{"formula": "Ra2LaMoO6", "sg": "Fm-3m", "case": "-1.5% biaxial strain in the (001) plane", "xc": "r2SCAN", "ρ [g/cm³]": 8.081, "mean nearest-neighbour distance [Å]": 2.210, "shortest bond length from O to its first coordination sphere [Å]": 1.947, "d_max from O to its first coordination shell [Å]": 1.980, "strain component in the direction normal to (001) [%]": 0.912}
{"formula": "VP₄ (vanadium tetraphosphide)", "sg": "C2/c", "case": "-0.8% biaxial strain in the (100) plane", "xc": "LDA", "volume [A^3/atom]": 15}
{"formula": "Al₅In₂P₃As₄", "sg": "R3m", "xc": "r2SCAN", "lowest zone-center optical phonon frequency (negative if imaginary) [cm⁻¹]": 35.16}
{"formula": "Al₇As₄Sb₃", "sg": "R3m", "xc": "PBEsol", "lowest zone-center optical phonon frequency (negative if imaginary) [cm⁻¹]": 32.35}
{"formula": "SrSiSO₆", "sg": "P312", "xc": "r2SCAN", "formation energy per atom [eV per atom]": -2.2}
{"formula": "KCsAsF₆", "sg": "P3m1", "xc": "PBEsol", "ρ [g/cm³]": 3.657, "mean nearest-neighbour distance [Å]": 2.125, "length of lattice vector a [Å]": 5.957, "mean As-site bond distance (CN = 6) [Å]": 1.904}
{"formula": "Ni10SnSi", "sg": "C2/m", "xc": "PBEsol", "formation energy per atom [eV per atom]": -0.2}
{"formula": "TiF (titanium monofluoride)", "sg": "R3̄m", "case": "+2% biaxial strain in the (0001) plane", "xc": "LDA", "remark": "doubtful: the average over energy may be far from the value at the Fermi level itself, and can even change the other way", "average DOS within approximately ±0.2 eV of the Fermi level [states/eV per atom]": 0.413, "Fermi-surface average of vF [10⁵ m/s]": 1.188}
{"formula": "TaNb₄CN₄", "sg": "P6̄m2", "xc": "PET-OMat-S (machine-learned potential)", "VRH shear modulus G [GPa]": 198.2, "aggregate Young's modulus Y (VRH) [GPa]": 490.1, "elastic stiffness c11 [GPa]": 558.9, "elastic stiffness c12 [GPa]": 176.5, "elastic stiffness c13 [GPa]": 148.3, "elastic stiffness c33 [GPa]": 734.6}
{"formula": "cesium barium cadmium selenide Cs₂BaCd₂Se₄", "sg": "C2/m", "case": "+1.2% uniaxial strain along [100]", "xc": "BEEF-vdW", "volume [A^3/atom]": 38}
{"formula": "LaPdAl intermetallic", "sg": "P6̄m2", "xc": "PBEsol", "volume [A^3/atom]": 23}
{"formula": "Be₅MgS₂Te₄", "sg": "P3m1", "case": "-3% uniaxial strain along [0001]", "xc": "CHGNet 0.3.0+D3(BJ) (machine-learned potential)", "ΔE vs. the undeformed cell [meV per atom]": 4.697, "tension-positive uniaxial stress [GPa]": -2.452}
{"formula": "Ti2CuAl", "sg": "Pmmm", "xc": "BEEF-vdW", "volume [A^3/atom]": 15}
{"formula": "TiSi2C3", "sg": "P63mc", "case": "+1% uniaxial strain along [0001]", "xc": "r2SCAN", "average strain perpendicular to the loading direction [%]": -0.160}
{"formula": "Sn₂S₂SeTe", "sg": "P3m1", "xc": "r2SCAN+rVV10", "ρ [g/cm³]": 5.385, "mean nearest-neighbour distance [Å]": 2.678, "length of lattice vector a [Å]": 3.804, "lattice constant c [Å]": 12.50, "d_avg (Sn site to first-shell neighbours) [Å]": 2.648}
{"formula": "Hg₂Zn₃BeS₅Se", "sg": "Cm", "xc": "r2SCAN-L", "calculated band-gap energy [eV]": 1.0}
{"formula": "scandium indium sulfide ScInS₃", "sg": "P2₁/m", "case": "+1.5% uniaxial strain along [010]", "xc": "rVV10", "lowest zone-center optical phonon frequency (negative if imaginary) [cm⁻¹]": 28.00}
{"formula": "calcium platinum nitride CaPtN", "sg": "P4/mmm", "xc": "optB88-vdW", "elastic stiffness c13 [GPa]": 54.57, "elastic stiffness c33 [GPa]": 584.6, "elastic stiffness c44 [GPa]": 30.59, "free-carrier plasma energy averaged over all directions [eV]": 5.380, "in-plane Drude plasma frequency [eV]": 1.518, "ωp ∥ c [eV]": 9.068}
{"formula": "IrCuAl₄ intermetallic", "sg": "I422", "xc": "HSE06", "average DOS within approximately ±0.2 eV of the Fermi level [states/eV per atom]": 0.334}
{"formula": "ZnCoP2O7", "sg": "P1", "xc": "PBEsol+U", "total magnetic moment per atom [μ_B/atom]": 0.3}
{"formula": "tungsten aluminum oxide WAlO₄", "sg": "Cmmm", "case": "+1% biaxial strain in the (001) plane", "xc": "PET-OMAD-S (machine-learned potential)", "lowest zone-center optical phonon frequency (negative if imaginary) [cm⁻¹]": 147.8}
{"formula": "francium molybdenum copper iodide Fr₂MoCuI₆", "sg": "Fm3̄m", "case": "at 1 GPa", "xc": "PBEsol+U", "remark": "not the ground state", "volume [A^3/atom]": 35}
{"formula": "Sr2SBr2", "sg": "R-3m", "xc": "r2SCAN+D3(BJ)", "volume [A^3/atom]": 33}
{"formula": "TaTi2Co9", "sg": "P-3m1", "xc": "EAM (force field)", "volume [A^3/atom]": 13}
{"formula": "white tin (tin)", "case": "+1% biaxial strain in the (110) plane", "xc": "HSE06", "volume [A^3/atom]": 28, "experimental value": "unstrained Sn (I41/amd): volume 27.05 Å³/atom (diffraction)"}
{"formula": "Sn2SiS3Se3", "sg": "P3m1", "case": "on the lattice of Sn2GeS3Se3", "xc": "r2SCAN+D3(BJ)", "mean nearest-neighbour distance [Å]": 2.562, "mean Si-site bond distance (CN = 6) [Å]": 2.483}
{"formula": "Al₂GaAs₂Sb", "sg": "Imm2", "xc": "r2SCAN+D4", "remark": "doubtful", "mh* (harmonic average over directions) [m₀]": 0.214}
{"formula": "ZnYPd₂ intermetallic", "sg": "P4/mmm", "xc": "r2SCAN", "formation energy per atom [eV per atom]": -0.7}
{"formula": "α-hafnium nitride bromide", "xc": "HSE06+D3(BJ)", "calculated minimum direct band gap [eV]": 3.228}
{"formula": "zirconium niobium carbide ZrNb₃C₃", "sg": "R3m", "xc": "HSE06", "remark": "doubtful: the average over energy may be far from the value at the Fermi level itself, and can even change the other way", "average DOS within approximately ±0.2 eV of the Fermi level [states/eV per atom]": 0.575}
{"formula": "MgSnO₃ (magnesium metastannate)", "sg": "P2₁/m", "case": "+3% biaxial strain in the (001) plane", "xc": "LDA", "calculated minimum direct band gap [eV]": 1.738}
{"formula": "In₆PAs₃Sb₂", "sg": "P3m1", "xc": "r2SCAN", "formation energy per atom [eV per atom]": -0.3}